Calculated properties

DFT-PBEsol gives InAlO3 (R3m) (ε_biax = -1% in the (0001) plane) a lattice parameter along the a axis of 3.210 Å, a lattice parameter c of 18.08 Å, a theoretical density of 5.861 g/cm3, a mean distance to the closest neighbouring atom of 1.932 Å, a min. O–1NN distance of 1.853 Å and a longest O bond length in the first coordination shell of 1.905 Å.
As measured, SrS (Fm-3m) has a = 6.02 Å (cubic) and a density of 3.7 g/cm³ (cubic, 288 K). DFT-PBEsol predicts that rock-salt SrS (Fm-3m) has a lattice parameter along the a axis of 5.976 Å, a theoretical density of 3.724 g/cm3, a mean distance to the closest neighbouring atom of 2.988 Å, a min. Sr–1NN distance of 2.988 Å and a longest Sr bond length in the first coordination shell of 2.988 Å.
In the lab, unstrained CuGaO2 (R-3m) shows a density of 6.034 g/cm³ (X-ray). In the lab, unstrained CuGaO2 (delafossite, R-3m) shows a = 2.98 Å. DFT-PBEsol gives delafossite copper gallium oxide (R-3m) (+1.2% uniaxial strain parallel to [0001]) a lattice parameter along the a axis of 2.963 Å, a lattice parameter c of 17.35 Å, a theoretical density of 6.242 g/cm3, a mean distance to the closest neighbouring atom of 1.896 Å, a min. O–1NN distance of 1.862 Å and a longest O bond length in the first coordination shell of 1.996 Å.
In the lab, W (Im-3m) shows a = 3.163 Å (bcc) and a density of 19.4 g/cm³ (wire). DFT-PBEsol gives bcc tungsten a lattice parameter along the a axis of 3.154 Å, a theoretical density of 19.45 g/cm3, a mean distance to the closest neighbouring atom of 2.732 Å, a min. W–1NN distance of 2.732 Å and a longest W bond length in the first coordination shell of 2.732 Å.
In the lab, MgSe (Fm-3m) shows a = 5.45 Å (rock-salt, 298 K) and a density of 4.21 g/cm³ (rock salt). DFT-PBEsol predicts that rock-salt magnesium selenide (Fm-3m) has a lattice parameter along the a axis of 5.450 Å, a theoretical density of 4.239 g/cm3, a mean distance to the closest neighbouring atom of 2.725 Å, a min. Mg–1NN distance of 2.725 Å and a longest Mg bond length in the first coordination shell of 2.725 Å.
DFT-PBEsol gives In2AlP3 (I-4m2) a lattice parameter along the a axis of 4.056 Å, a lattice parameter c of 17.21 Å, a theoretical density of 4.098 g/cm3 and a mean distance to the closest neighbouring atom of 2.461 Å.
In experiments on unstrained CaZn2Sb2 (trigonal CaAl2Si2 type, P-3m1), a = 4.434, c = 7.449 Å (173 K, single crystal x-ray diffraction). DFT (r2SCAN) predicts that CaZn2Sb2 (P-3m1) (ε_biax = -1% in the (0001) plane) has a lattice parameter along the a axis of 4.396 Å, a lattice parameter c of 7.509 Å, a theoretical density of 5.474 g/cm3, a mean distance to the closest neighbouring atom of 2.777 Å, a min. Zn–1NN distance of 2.672 Å and a longest Zn bond length in the first coordination shell of 2.787 Å.
DFT-PBEsol gives ZrPtGe (F-43m) (at 6 GPa) a lattice parameter along the a axis of 6.057 Å, a theoretical density of 10.73 g/cm3, a mean distance to the closest neighbouring atom of 2.623 Å, a min. Zr–1NN distance of 2.623 Å, a longest Zr bond length in the first coordination shell of 2.623 Å and a relative volume change of -3.414 %.
DFT-PBEsol gives ordered Ga0.5Al0.5N (P3m1) (ε_biax = +2% in the (0001) plane) a lattice parameter along the a axis of 3.209 Å, a lattice parameter c of 5.043 Å, a theoretical density of 4.605 g/cm3, a mean distance to the closest neighbouring atom of 1.924 Å, a min. Ga–1NN distance of 1.956 Å and a longest Ga bond length in the first coordination shell of 1.966 Å.
Measurements on WIr (Pmma) find a = 4.452, b = 2.76, c = 4.811 Å (diffraction, on the paper's own axes). DFT-PBEsol predicts that B19 WIr has a lattice parameter along the a axis of 4.441 Å, a unit cell dimension b of 2.756 Å, a lattice parameter c of 4.807 Å, a theoretical density of 21.22 g/cm3, a mean distance to the closest neighbouring atom of 2.712 Å and a min. W–1NN distance of 2.712 Å.
In the lab, K2S (Fm-3m) shows a = 7.4 Å (cF12) and a density of 1.74 g/cm³ (cubic, 298 K). DFT (r2SCAN) gives antifluorite potassium sulfide a lattice parameter along the a axis of 7.409 Å, a theoretical density of 1.801 g/cm3 and a mean distance to the closest neighbouring atom of 3.208 Å.
In the lab, ZnO (F-43m) shows a = 4.463 Å (zinc blende). In the lab, ZnO (P63mc) shows a density of 5.67 g/cm³ (298 K). DFT-PBEsol gives zinc-blende ZnO a lattice parameter along the a axis of 4.551 Å, a theoretical density of 5.736 g/cm3, a mean distance to the closest neighbouring atom of 1.971 Å, a min. O–1NN distance of 1.971 Å and a longest O bond length in the first coordination shell of 1.971 Å.